Computed values

DFT (PBEsol) predicts that O₆PbSn₂Sr (R3, #146) has an average volume per atom of 15.0 Å3/atom.

DFT (r2SCAN) gives HgLaSiZn₂ (I4mm, #107) an average volume per atom of 20.3 Å3/atom.

hybrid DFT (HSE06) predicts that F₃Li₃O₃W (R3, #146) has an average volume per atom of 10.4 Å3/atom.

Experiment gives unstrained NTi2 (P42/mnm) a volume of 12.37 Å³/atom (diffraction). DFT (LDA) predicts that epsilon-NTi₂ (P4₂/mnm, #136) (biaxially strained by -2% in the (110) plane) has an average volume per atom of 11.4 Å3/atom.

Experimentally, Sb2Se2Te (R3m) has a volume of 28.79 Å³/atom (diffraction). HSE06+D3(BJ) predicts that Sb₂Se₂Te (R3m, #160) has an average volume per atom of 26.9 Å3/atom.

DFT (PBEsol) predicts that Cu2TlGaS4 (I-4) has an average volume per atom of 19.9 Å3/atom.

vdW-DF3-opt1 gives Cu₂GeLa₆Se₁₄Si (P3, #143) an average volume per atom of 25.0 Å3/atom.

Experiment gives BaO3Ti (R3m) a volume of 12.84 Å³/atom (diffraction). r²SCAN+D3(BJ)-ATM gives rhombohedral BaO₃Ti an average volume per atom of 12.9 Å3/atom.